Formula, Symmetry, Functional, Remark, Result, experiment
KLi2Sb, Fm-3m, DFT (PBEsol), doubtful, Tr(κ_L)/3 at 300 K with zero isotopic mass variance 1.770 W/m·K, -
tetragonal SrCuO2, -, HSE06 hybrid DFT, without LO-TO splitting, ω_max(Γ) 511 cm⁻¹, "SrCuO2 (Cmcm): highest zone-centre phonon 580 cm⁻¹ (single crystal, polarized far-infrared reflectivity fit)"